Computed values

PBE0 gives ZnLuF₅ [C2/c] a volume of 14 Å³/atom.

r²SCAN+rVV10 predicts that Sc₃NaS₄ [R3̄m] has a volume of 19 Å³/atom.

r²SCAN predicts that BeLa₂SiO₆ [Fm3̄m] has a volume of 10 Å³/atom.

r²SCAN predicts that Y₂KS₃ [P3̄m1] has a volume of 24 Å³/atom.

r²SCAN gives half-Heusler SnPtMg a volume of 21 Å³/atom.

r²SCAN gives Ca4Tm9O8H4F15 [P63mc] a volume of 12 Å³/atom.

optB86b-vdW gives SnF4 [I4/mmm] a volume of 13 Å³/atom. As measured, it has a volume of 13.01 Å³/atom (diffraction).

r²SCAN predicts that L10 FePd [P4/mmm] has a volume of 14 Å³/atom.

r²SCAN predicts that AlBe₂AgO₄ [P3̄m1] has a volume of 9 Å³/atom.

r²SCAN predicts that PbPdTi [I4̄c2] has a volume of 20 Å³/atom.

r²SCAN predicts that Rb₃Ta₃O₁₂B₂ [P6̄2m] has a volume of 13 Å³/atom.

r²SCAN+rVV10 predicts that tetraphosphorus hexasulfide (P₄S₆) [F4̄3m] has a volume of 26 Å³/atom.